DFT results

PET-OMat-S (machine-learned potential) predicts that V6FeNi [Pm-3] has an average volume per atom of 13 Å³ per atom. WC gives the (001) surface of SrPtSi [P213] (12.9 Å film) (remark: doubtful: it includes the strain energy of another functional's geometry) a surface energy of 1.4 J m⁻². PBE predicts that Mg2 O3 Zn1 [Immm, orthorhombic] has a computed bandgap energy of 2.7 eV. HSE06@PBE gives the S_N defect (site 1 of 2) in beta-Si3N4 (1 of 16 replaced) a computed widest DOS gap near the Fermi level E_F of 2.028 eV, a computed HOMO-LUMO energy gap ΔE_HL of 1.696 eV, a net magnetic moment of the simulation cell (spin only) of 1 Bohr magnetons and a highest spin magnetic moment among all atomic sites of 0.130 Bohr magnetons. Experimentally, undoped Si3N4 (amorphous) has a band gap of 5.0 eV (stoichiometric). HSE06 predicts that Na2Zn3Te4 [P-43m] has a computed widest DOS gap near the Fermi level E_F of 2.089 eV and a computed HOMO-LUMO energy gap ΔE_HL of 2.089 eV. PBE+D3(BJ) predicts that Br2 Cu1 Ga1 I2 [C2/m, monoclinic] has an average distance from Br to its 3 nearest neighbors of 2.697 Å and an average distance from I to its 3 nearest neighbors of 2.742 Å. GW (G₀W₀@PBE) gives ordered In0.75Ga0.25P [P-43m, cubic] a computed bandgap energy of 1.4 eV. In the lab, In0.75Ga0.25P (P63mc) shows a band gap of 1.6 eV (nanostructure, 10 K, photoluminescence assigned to band-to-band emission). PET-OMAD-S (machine-learned potential) predicts that As3 Br3 Ca2 Si2 [Cm, monoclinic] has an E_f of -0.7 eV per atom. LAK gives Ge1 Pd1 Pt3 Si3 [Pm, monoclinic] (remark: doubtful: it includes the strain energy of another functional's geometry) an E_f of -0.5 eV per atom. revPBE predicts that a (100) slab of ordered AlP0.8As0.2 [I-4, tetragonal] (thickness t = 4.4 Å) has an ionization energy of 5.4 eV. PBEsol gives the Ge_Al defect in Al1 As1 In1 Sb1 [R3m, rhombohedral] (1 of 7 replaced) a cell parameter a of 4.329 Å, a unit-cell edge length c of 21.26 Å, an average distance from the dopant site to its 4 nearest neighbors of 2.688 Å and a ΔV_atom/V_atom of 0.756 %. AM05 predicts that the V_Al⁰ defect in Al1 Ga1 In2 Sb4 [P1, triclinic] (32-atom simulation cell) (remark: doubtful) has a net magnetic moment of the simulation cell (spin only) of 0.089 Bohr magnetons and a highest spin magnetic moment among all atomic sites of 0.025 Bohr magnetons. PBEsol gives the (001) surface of rock-salt AgCl [Fm-3m] (13.6 Å film) a surface energy of 0.2 J m⁻². PBE predicts that the V_N⁰ defect (site 1 of 8) in Hf2 N8 Si3 Zr1 [P1, triclinic] (28-atom simulation cell) has a net magnetic moment of the simulation cell (spin only) of 0.999 Bohr magnetons and a highest spin magnetic moment among all atomic sites of 0.100 Bohr magnetons. GFN1-xTB (tight binding) gives Ge1 Si8 Sn3 [P1, triclinic] an average volume per atom of 24 Å³ per atom. r2SCAN gives a neutral Ge-on-Si antisite in SnSiGe2 [Pmn21] (32-atom cell) an average nearest-neighbor outward relaxation at the defect site of 0.044 Å and a largest displacement magnitude among host-lattice atoms of 0.045 Å. PBE gives the (10-11) surface of RuIr [R-3m] (9.4 Å film) a surface energy of 2.7 J m⁻². LDA gives C49 TiSi2 (remark: doubtful: it includes the strain energy of another functional's geometry) an E_f of -0.6 eV per atom. Measurements on TiSi2 (orthorhombic, Fddd) find a formation enthalpy of -42.9 kcal/mol, or -0.62 eV/atom. LDA predicts that rock-salt SnTe [Fm-3m] (remark: doubtful) has a Hill shear modulus of 33.81 GPa, a polycrystalline Young's modulus (Hill) of 83.28 GPa, a c11 of 149.7 GPa, a c12 of 2.70 GPa, a c44 of 18.90 GPa and an isotropic Poisson ratio (VRH) of 0.232. Measurements on SnTe (Fm-3m) find a shear modulus of 20.8 GPa (isotropic average of measured elastic constants), a Young's modulus of 51.2 GPa (ultrasonic pulse echo), a C11 of 109.3 GPa (298 K), a C12 of 7.5 GPa (298 K), a C44 of 11.72 GPa (298 K) and a Poisson's ratio of 0.267 (isotropic average of measured elastic constants). PBEsol0 gives the Ga_Si defect (site 5 of 9) in ordered Ge0.1Si0.9 [R3m, rhombohedral] (1 of 36 replaced) a computed HOMO-LUMO energy gap ΔE_HL of 0.000 eV. PBE predicts that a (010) slab of ordered Hf0.5Ti0.5Si [Pmc21, orthorhombic] (thickness t = 15.4 Å) has a vacuum work function of 3.9 eV. PBE predicts that Cs2 F6 Pb1 Sr1 [Fm-3m, cubic] (remark: doubtful: the cell and its end members may not have kept one structure) has a mixing energy relative to CsSrF3 and CsPbF3 in the Pm-3m structure of 2.736 meV/atom. RPBE gives a (10-10) slab of Au1 Cu1 Sn2 [P-3m1, trigonal] (thickness t = 11.0 Å) a vacuum work function of 4.0 eV. PBEsol predicts that the Mn_Te⁰ defect in Mn1 Te1 [Cmc21, orthorhombic] (32-site supercell, μ_Mn at the Mn-rich limit) has a formation energy E_f of 4.1 eV. PBE+D3(BJ) predicts that a sheet of TiBr3 [R-3] (2 layers) has a cleavage energy E_cl of 0.3 J m⁻². r2SCAN+D3(BJ) gives Pt1 S2 Se2 Sn1 [P2/m, monoclinic] a harmonic mean of the directional hole effective masses of 0.534 m_e. PBE+D3(BJ) predicts that Br2 Nb1 Se2 [C2/m, monoclinic] has an average volume per atom of 25 Å³ per atom. In the lab, Br2 Nb1 Se2 (C2/m) shows a volume of 25.58 Å³/atom (293 K, diffraction). HSE06@PBE gives a (100) slab of F1 N1 Sr1 Zn1 [P4/nmm, tetragonal] (thickness t = 5.5 Å) a computed smallest direct gap of 1.809 eV. PBE+rVV10L gives a (11-20) slab of ordered PbS0.75Se0.25 [R-3m, rhombohedral] (thickness t = 10.7 Å) a conduction band minimum below the vacuum level of 4.3 eV. PBE gives pyrite-type PtP2 [Pa-3] an E_f of -0.7 eV per atom. PBEsol gives Cu substituting for Cd in Pb3CdTe4 [R-3m] (1 in 4) a computed HOMO-LUMO energy gap ΔE_HL of 0.000 eV. LDA predicts that WMo2ReSe8 [Pmm2] has an average DOS within approximately ±0.4 eV of the Fermi level of 0.227 states/eV per atom.